Computed values

| crystal | symmetry | method | remark | B0 [GPa] | expt. |
|---|---|---|---|---|---|
| CdCuSe2 | R3m | MACE-MPA-0 (machine-learned potential) | - | 44 | - |
| ScYSi2O7 | C2 | PBE | - | 143 | - |
| TiHfGe2Si2 | C2 | PET-OMat-S (machine-learned potential) | - | 122 | - |
| B1 LiH | - | PBEsol+D3(BJ) | - | 41 | bulk modulus = 35.3 GPa (polycrystal, 298 K, isothermal, 6Li isotope, Born-Mayer fit, static compression) |
| AuGa2 | Fm-3m | r2SCAN | - | 86 | - |
| MgCd2Hg3Te6 | P3m1 | PET-MAD-S 1.6 (machine-learned potential) | - | 38 | - |
| Al3In2ScN6 | P3m1 | PBE | - | 153 | - |
| Y2GaN3 | R3 | PET-OMat-S+D3(BJ) (machine-learned potential) | - | 125 | - |
| ZnAl3Pd2Pt2 | Fmm2 | SevenNet-0 (machine-learned potential) | doubtful | 158 | - |
| rock-salt ScN | - | PET-OMAD-S (machine-learned potential) | - | 194 | bulk modulus = 221 GPa (powder, synchrotron XRD in a diamond anvil cell to 53.9 GPa) |
| ordered Mg0.75Cd0.25O | Pm-3m | PBE | - | 143 | - |
| TiSnS4 | Imma | LDA | - | 48 | - |
| Al2Ga2In3ScO12 | R3 | MACE-MPA-0+D3(BJ) (machine-learned potential) | - | 172 | - |
| TiZrSrBaO6 | Pmmm | SevenNet-0 (machine-learned potential) | - | 160 | - |
| In2CTe | R3m | PET-OMAD-S+D3(BJ) (machine-learned potential) | - | 62 | - |
| TiSiC2 | P63mc | PBEsol | - | 187 | - |